Computed values

In experiments on CaMg2Bi2 (P-3m1), the bulk modulus is 37 GPa (synchrotron XRD in a diamond anvil cell). When intermetallic CaMg2Bi2 in P-3m1, #164 is calculated with r²SCAN, the incompressibility is 39 GPa.